First-principles data

When orthorhombic beryllium silicon nitride is calculated with HISS, the theoretical largest gap near EF is 7.299 eV and the theoretical highest occupied to lowest unoccupied eigenvalue gap is 7.299 eV.
When a bromine-for-sulfur substitution (next to 1 Cd and 3 Hg) in tetragonal CdHg6MgS8 (P-42m) (substitution level 1/16) is calculated with HSE06, the theoretical largest gap near EF is 0.984 eV and the theoretical highest occupied to lowest unoccupied eigenvalue gap is 0.000 eV.
When a neutral sulfur vacancy defect (next to 1 Be, 1 Cd and 2 Zn) in monoclinic Be2Cd2S7Zn3 (Cm) (42-atom supercell) is calculated with HSE06, the theoretical largest gap near EF is 2.952 eV and the theoretical highest occupied to lowest unoccupied eigenvalue gap is 2.952 eV.
We ran HSE06 on monoclinic GeS7Sb4 (P21/m) and found that its theoretical largest gap near EF is 1.606 eV and its theoretical highest occupied to lowest unoccupied eigenvalue gap is 1.606 eV.
We ran HSE06 on an iodine-for-sulfur substitution in trigonal RbSTl (P3m1) (substitution level 1/9) and found that its theoretical largest gap near EF is 1.977 eV and its theoretical highest occupied to lowest unoccupied eigenvalue gap is 0.000 eV.
When tetragonal ordered In0.4Ga0.6Sb (I-4m2) is calculated with HSE06, the theoretical largest gap near EF is 0.419 eV and the theoretical highest occupied to lowest unoccupied eigenvalue gap is 0.419 eV. In the lab, In0.4Ga0.6Sb (alloy, F-43m) shows a band gap of 0.4 eV (polycrystal, 300 K, electrical and optical).
When an iridium-for-lithium substitution in alpha-lithium oxide (substitution level 1/32) is calculated with PBE0 (remark: doubtful: the run may have ended in a false, metastable or unconverged electronic or spin state), the theoretical largest gap near EF is 1.605 eV and the theoretical highest occupied to lowest unoccupied eigenvalue gap is 0.000 eV. Experiment gives undoped Li2O (Fm-3m) a band gap of 8.0 eV (single crystal).
When a phosphorus-for-carbon substitution (site 2 of 4) in orthorhombic ordered Sn0.125Si0.875C (Fmm2) (P doping level: 6.25%) is calculated with HSE06, the theoretical largest gap near EF is 1.623 eV and the theoretical highest occupied to lowest unoccupied eigenvalue gap is 0.000 eV.
When wurtzite GaP (P63mc) is calculated with HSE12s, the theoretical largest gap near EF is 2.198 eV and the theoretical highest occupied to lowest unoccupied eigenvalue gap is 2.198 eV. Measurements on GaP (wurtzite, P63mc) find a band gap of 2.13 eV (nanostructure, 4 K).
We ran rev-vdW-DF2 on half-Heusler GePdZr and found that its theoretical largest gap near EF is 0.650 eV and its theoretical highest occupied to lowest unoccupied eigenvalue gap is 0.650 eV.
We ran r2SCAN+rVV10 on a lead-for-gallium substitution in a sheet of GaIn3SSe3 (substitution level 1/4) and found that its theoretical largest gap near EF is 1.113 eV and its theoretical highest occupied to lowest unoccupied eigenvalue gap is 0.000 eV.
When a neutral Se vacancy in BeZn3S2Se2 (Cmm2) (32-atom cell) is calculated with PBEsol+D3(BJ), the theoretical largest gap near EF is 2.149 eV and the theoretical highest occupied to lowest unoccupied eigenvalue gap is 2.149 eV.
When Lu substituting for Ca in CaAl4O7 (C2/c) (1 in 4) is calculated with OFR2, the theoretical largest gap near EF is 4.029 eV and the theoretical highest occupied to lowest unoccupied eigenvalue gap is 0.000 eV.
When a lithium-for-lead substitution in monoclinic BiFO2Pb (P21/m) (substitution level 1/6) is calculated with HSE06, the theoretical largest gap near EF is 3.231 eV and the theoretical highest occupied to lowest unoccupied eigenvalue gap is 0.000 eV.
When neutral interstitial gold in triclinic AuO8RbS2 (P-1) (36-atom supercell) is calculated with DD-RSH-CAM (remark: doubtful), the theoretical largest gap near EF is 4.722 eV.
When a calcium-for-zirconium substitution in K2NiF4-type Ba2O4Zr (substitution level 1/5) is calculated with TM, the theoretical largest gap near EF is 3.167 eV and the theoretical highest occupied to lowest unoccupied eigenvalue gap is 0.000 eV.
We ran DD-RSH-CAM on a neutral sulfur vacancy defect (site 2 of 3) in tetragonal ordered Mg0.2Cd0.8S (I-4m2) (30-atom supercell) and found that its theoretical largest gap near EF is 2.858 eV and its theoretical highest occupied to lowest unoccupied eigenvalue gap is 2.858 eV.
We ran CAM-B3LYP on a tellurium-for-polonium substitution in monoclinic MgO6PoSr2 (C2/m) (substitution level 1/4) (remark: doubtful: the cell isn't fully relaxed) and found that its theoretical largest gap near EF is 6.098 eV and its theoretical highest occupied to lowest unoccupied eigenvalue gap is 6.098 eV.
When tetragonal K2PdF4 (potassium tetrafluoropalladate(II)) (P4/mmm) is calculated with HSE06, the theoretical largest gap near EF is 3.688 eV and the theoretical highest occupied to lowest unoccupied eigenvalue gap is 3.688 eV.
When Mo substituting for Pb in galena (PbS) (Fm-3m) (1 in 16) is calculated with r2SCAN (remark: doubtful: the moment doesn't fit the electron count, so bands are partly filled on this k-mesh), the theoretical largest gap near EF is 0.263 eV and the theoretical highest occupied to lowest unoccupied eigenvalue gap is 0.000 eV. As measured, undoped PbS (Fm-3m) has a band gap of 0.4 eV (bulk).
When a chromium-for-titanium substitution in rutile titanium dioxide (P42/mnm) (substitution level 1/8) is calculated with SOGGA (remark: doubtful), the theoretical largest gap near EF is 0.620 eV. When undoped TiO2 (rutile, P42/mnm) is measured, the band gap is 3.01 eV.
When rhombohedral As3Ga7P3Sb (R3m) is calculated with r2SCAN, the theoretical largest gap near EF is 0.213 eV and the theoretical highest occupied to lowest unoccupied eigenvalue gap is 0.213 eV.
We ran HSE06 on Na2PbMnCl6 (R3) and found that its theoretical largest gap near EF is 4.520 eV, its theoretical highest occupied to lowest unoccupied eigenvalue gap is 4.520 eV and its maximum local spin moment is 4.630 μB.
When a strontium-for-yttrium substitution in M-yttrium tantalate (C2/c) (substitution level 1/4) is calculated with PBEsol, the theoretical largest gap near EF is 4.132 eV and the theoretical highest occupied to lowest unoccupied eigenvalue gap is 0.000 eV. Experimentally, undoped YTaO4 (C2/c) has an optical gap of 5.0 eV (single crystal, absorption edge from Tauc plots of polarized transmittance).